Computed values

formula & space group & case & theory & remark & result & experiment \\
\hline
AgAu3In4O8 & Imm2 & - & MACE-MPA-0 (machine-learned potential) & - & lowest ω_opt(Γ) (< 0 if imaginary) 41.28 cm-1 & - \\
NbCo₄Ru₅ & P4/mmm, no. 123 & - & PET-OMat-S (machine-learned potential) & without LO-TO splitting & highest optical phonon frequency at Γ 245 cm-1 & - \\
TiSnTaS₆ & R3, no. 146 & -0.8% biaxial strain in the (0001) plane & rVV10 & - & mean density of states in a window of roughly ±0.2 eV centred on E_F 0.222 states/eV per atom; energy relative to the unstrained structure 1.290 meV per atom; direction-averaged in-plane stress σ_ip (positive for tension) -1.183 GPa & - \\
Cs₂NiF₅ & P4/mmm, no. 123 & - & HSE & - & Voigt–Reuss–Hill shear modulus 13.12 GPa; E_VRH 33.13 GPa; largest local magnetic moment (spin contribution) 0.881 Bohr magnetons; ν (Hill average) 0.263; polycrystalline P-wave velocity 3.170 km/s; transverse sound velocity v_t of the polycrystalline aggregate 1.798 km/s & - \\
L10 FePt & P4/mmm & +1.5% shear strain between [110] and [001] & r²SCAN & - & net magnetization 1.8 μB per atom & unstrained FePt (P4/mmm): net moment 1.7 μB/atom \\
Sr₂TaNO₃ & Immm, no. 71 & at 4 GPa & HSE & - & unit-cell edge length a 3.972 Å; lattice parameter b 4.021 Å; unit cell dimension c 12.53 Å; density 6.940 g/cm3; ⟨d_NN⟩ 2.124 Å; minimum first-shell coordination distance d_min of Sr 2.423 Å & - \\
IrCo₃ & Imm2, no. 44 & +1.6% biaxial strain in the (001) plane, other dimensions held & r²SCAN & - & calculated band gap E_g 0.0 eV & - \\
Zn₂Sn₂BiAsSb₂ & P1, no. 1 & -2.4% uniaxial strain along [001] & GGA-PBEsol & - & mean density of states in a window of roughly ±0.2 eV centred on E_F 0.043 states/eV per atom; energy relative to the unstrained structure 3.522 meV per atom; uniaxial stress σ (positive in tension) -1.489 GPa & - \\
HfTi₂Ta₂N₅ & R-3m, no. 166 & on the lattice of HfTi2Mo2N5 & BEEF-vdW & - & calculated band gap E_g 0.0 eV & - \\
C5RuSe5 & C2/c & - & rVV10 & - & hole effective mass (harmonic mean over directions) 1.042 m0 & - \\
ZrMnGe & P-62m, no. 189 & - & r²SCAN & - & net magnetization 0.9 μB per atom & - \\
ScPd₂Co & P4/mmm, no. 123 & - & GGA-PBEsol & - & E_f -0.5 eV per atom & - \\